Computed values

1. manganese arsenide [Pnma], cell parameters taken from MnP: LDA total magnetic moment per atom 0.54 μB per atom [lab value: unstrained MnAs (hexagonal NiAs-type, P63/mmc): saturation moment per atom 1.7 μB (single crystal, 0 K, magnetization)]
2. Ni5AuIn2 [I4/mmm], cell parameters taken from CoNi5In2: PBEsol total magnetic moment per atom 0.04 μB per atom
3. FePt3Ni12 [P4/mmm]: r²SCAN total magnetic moment per atom 0.81 μB per atom
4. CrPd5Cu2 [I4/mmm]: HSE06 (remark: not the ground state; doubtful: the cell isn't fully relaxed) total magnetic moment per atom 0.41 μB per atom